compound & symmetry & system & experimental value & functional & remark & result \\
\hline
BiSb$_{3}$Se$_{4}$Te$_{2}$ & Pm & under biaxial strain of +0.8% in the (001) plane & - & HSE06@PBE & - & calculated band gap 0.57 eV \\
ordered Nb$_{0.5}$Ta$_{0.5}$Ge & P4/mmm & - & - & PET-MAD-S 1.6 (machine-learned potential) & - & C$_{44}$ 16.49 GPa; Poisson's ratio (Hill) 0.341; polycrystalline longitudinal sound velocity 4.730 km s⁻¹; polycrystalline shear wave velocity 2.326 km s⁻¹; elastic-constant Debye temperature T$_{D}$ 297.8 K \\
BiFeS$_{3}$ & R3m & at a pressure of 2 GPa & - & DFT-PBEsol & doubtful & net magnetic moment μ 0.51 Bohr magnetons per atom \\
LiCuI2 & P4/mmm & - & - & DFT-HSE06 & - & calculated band gap 1.10 eV \\
SrAl$_{2}$ZrO$_{6}$ & R32 & - & - & DFT-HSE06 & - & calculated band gap 5.15 eV \\
ordered Sn$_{0.5}$GeSi$_{1.5}$N$_{4}$ & Pm & under biaxial strain of +3.6% in the (001) plane & - & PBE0@PBE & - & calculated band gap 4.18 eV \\
rock-salt AlAs & Fm-3m & - & AlAs (F-43m): volume 22.67 Å³/atom (diffraction) & GFN1-xTB (tight binding) & - & atomic volume 16.6 A^3/atom \\
MoSi2C3 & P3m1 & - & - & DFT-PBEsol & - & unit-cell parameter a 3.092 angstrom; cell parameter along the c axis 16.03 angstrom; density 4.708 g cm⁻³; average nearest-neighbor distance 1.913 angstrom \\
Nb3MoS5Se3 & Cm & - & - & DFT-r2SCAN & doubtful & average DOS within approximately ±0.4 eV of the Fermi level 0.565 states/eV per atom \\
anatase (TiO$_{2}$) & - & under biaxial strain of -1% in the (001) plane & - & GFN1-xTB (tight binding) & - & lowest Γ-point phonon frequency excluding acoustic modes (imaginary reported as negative) -109.0 1/cm \\
Ta2O5 & I4/mmm & at 2.5 GPa & Ta2O5 (Pmmm) at ambient pressure: volume 12.73 Å³/atom (diffraction) & DFT (LDA) & - & atomic volume 18.0 A^3/atom \\
ordered Ge$_{0.75}$Si$_{0.25}$ & P3m1 & - & - & DFT-HSE06 & - & calculated E$_{g}$ (direct) 0.528 eV \\
PbTe & P6$_{3}$/mmc & under biaxial strain of -4.5% in the (0001) plane & unstrained PbTe (Fm-3m): volume 33.36 Å³/atom (120 K, diffraction) & DFT-r2SCAN & - & atomic volume 33.4 A^3/atom \\
ordered CaHf$_{0.5}$Zr$_{0.5}$O$_{3}$ & Fm-3m & at a pressure of 3 GPa & - & HSE06@PBE & - & calculated E$_{g}$ (direct) 5.424 eV \\
In3GaAlSb5 & R3m & - & - & MACE-MPA-0+D3(BJ) (machine-learned potential) & - & G$_{H}$ 19.53 GPa; VRH-averaged elastic modulus E 51.56 GPa; C$_{11}$ 79.68 GPa; C$_{12}$ 33.82 GPa; C$_{13}$ 28.50 GPa; C$_{33}$ 88.86 GPa \\
TaNbBi2 & Pc & - & - & DFT-PBEsol & - & density 12.85 g cm⁻³; average nearest-neighbor distance 2.846 angstrom; unit-cell parameter a 5.373 angstrom; b 5.374 angstrom; cell parameter along the c axis 6.751 angstrom; conventional unit cell angle β 113.4 ° \\
RuPtP$_{2}$F$_{2}$ & P3m1 & at a pressure of 1.5 GPa & - & rev-vdW-DF2 & - & atomic volume 16.0 A^3/atom \\
ordered WS$_{0.5}$Se$_{1.5}$ & P-6m2 & -3% [11-20] uniaxial strain & - & GFN1-xTB (tight binding) & - & atomic volume 17.9 A^3/atom \\
ordered CdS$_{0.5}$Se$_{0.5}$ & R3m & - & - & optB86b-vdW+U & - & atomic volume 27.2 A^3/atom \\
CaMgGe & F-43m & - & - & DFT-PBEsol & doubtful & ε(0) 17.3 \\
RbScF$_{4}$ & P4/mbm & - & - & PET-MAD-S 1.6 (machine-learned potential) & - & atomic volume 16.9 A^3/atom \\
CsBe2BO3F2 & R32 & - & - & DFT-PBEsol & - & formation energy from the elements -2.89 eV per atom \\
MnFeNi$_{2}$ & C2/m & - & - & MEAM (force field) & not the ground state & K$_{0}$ 174 GPa \\
BAl$_{2}$PAs$_{2}$ & Imm2 & - & - & PBE+D3(BJ) & - & atomic volume 18.6 A^3/atom \\